Calculated properties

Q: What does PBEsol give for rhombohedral Li$_{2}$CaPbBr$_{6}$ (R3, No. 146)?
A: The V/N is 27.8 Å3/atom.

Q: What does r2SCAN give for LaPdSiN (P4/nmm)?
A: The V/N is 16.7 Å3/atom.

Q: What does PET-MAD-S 1.6 (machine-learned potential) give for cubic MgHfRuRh (F-43m, No. 216)?
A: The V/N is 15.7 Å3/atom.

Q: What does HSE06 give for Ta2CoAl3 (R-3m)?
A: The V/N is 14.5 Å3/atom.

Q: What does PBEsol give for ScAlB4 (P6/mmm) (2 + 2 superlattice)?
A: The V/N is 9.1 Å3/atom.

Q: What does PBEsol give for tetragonal CsRbHgO$_{2}$ (I4mm, No. 107)?
A: The V/N is 25.8 Å3/atom.

Q: What does OFR2 give for AgAl4 (R-3m)?
A: The V/N is 16.0 Å3/atom.

Q: What does MACE-MPA-0 (machine-learned potential) give for cubic trisodium antimonide (Fm-3m, No. 225) (-1% uniaxial strain along [001])?
A: The V/N is 26.2 Å3/atom.
Experimentally, unstrained Na3Sb (P63/mmc) has a volume of 29.48 Å³/atom (diffraction).